Within r²SCAN, Al7Ga8ScMnMg7O32 (P1) is found to have a bulk modulus of 201 GPa.
Within r²SCAN, LiP3H2 (Cc) is found to have a formation energy of -0.22 eV/atom.
A (1 1 1) slab of GaInMgS4 (P4_122) was studied in r²SCAN+rVV10, where its surface energy equals 0.71 J/m2.
Within r²SCAN, SnBi2S4 (R-3m) is found to have a bulk modulus of 26 GPa.
Ti4AlC3 (P63/mmc) was studied in r²SCAN, where its formation energy equals -0.91 eV/atom.
Within r²SCAN, Tl2GdCa (Amm2) is found to have a net magnetic moment of 0.00 μB/atom.
Within r²SCAN+rVV10, V2SnBr6 (C2/m) is found to have a largest atomic moment of 2.51 μB, a magnetisation of 0.00 T and a lead of parallel spins over the best other order of -105.2 meV per magnetic atom.
CdBeGe2P4 (I-4) was studied in HSE, where its calculated least direct gap equals 2.01 eV, its density equals 4.08 g/cm³ and its energy above competing phases equals 46 meV/atom.
Within r²SCAN, VTaO5 (Pnma) is found to have a density of 4.50 g/cm³, an energy above competing phases of -39 meV/atom and a cohesive energy of 6.67 eV/atom.
Within r²SCAN+rVV10, Hf3SeS (I4mm) is found to have a bulk modulus of 88 GPa.
Within r²SCAN, Ge3TeSe2 (Pnma) is found to have a formation energy of -0.12 eV/atom.
In2Zn2S5 (P-3m1) was studied in r²SCAN+rVV10, where its volume equals 22.3 Å³/atom. Experimentally, In2Zn2S5 (R3m) has a volume of 22.00 Å³/atom (diffraction).
Within r²SCAN, CuZr6Si8S4 (Cmcm) is found to have a shear modulus of 95 GPa and a Young's modulus of 232 GPa.
Within r²SCAN+rVV10, a (1 0 0) slab of Ni3MgB (Pm-3m) is found to have a surface energy of 2.03 J/m2.
Zn3SbTe2 (Cmc2_1) was studied in r²SCAN, where its density equals 5.60 g/cm³, its energy above competing phases equals 106 meV/atom, its cohesive energy equals 2.21 eV/atom and its states at Fermi level equals 0.51 per eV per atom.
ordered GaSb0.125As0.875 (C2) was studied in r²SCAN, where its net magnetic moment equals 0.00 μB/atom.
V3NiKO9 (P-6c2) was studied in GGA-PBEsol, where its shear modulus equals 15 GPa and its Young's modulus equals 39 GPa.
Within r²SCAN, a (0 0 1) slab of Mg2AsN3 (Cmc2_1) (remark: may be polar) is found to have a surface energy of 1.79 J/m2.
Within r²SCAN, Al2RuNi (Fm-3m) is found to have a root-mean-square Fermi velocity of 5.36 10⁵ m/s, a plasma frequency along a of 4.94 eV, a plasma frequency along b of 4.94 eV and a plasma frequency along c of 4.94 eV.
Within r²SCAN+rVV10, calibrated, SnSbSe2S2 (P-3m1) (element: Sb) is found to have an isomer shift of ¹²¹Sb of -3.81 mm/s.
A (10-14) slab of TiHf2 (P6_3/mmc) (slab: large) was studied in r²SCAN, where its adsorption energy of Cl by r2SCAN equals -2.87 eV, its adsorption energy of OH by r2SCAN equals -2.64 eV and its adsorption energy of Cl less that of OH by r2SCAN equals -0.23 eV.
Within r²SCAN+rVV10, SbAs7O20 (P1) is found to have a volume of 12.5 Å³/atom.
A (0 0 1) slab of W4VGe3 (I4/mcm) was studied in r²SCAN, where its surface energy equals 1.91 J/m2.
Within r²SCAN, Al4Ni9Si12 (F-43m) is found to have a volume of 12.9 Å³/atom.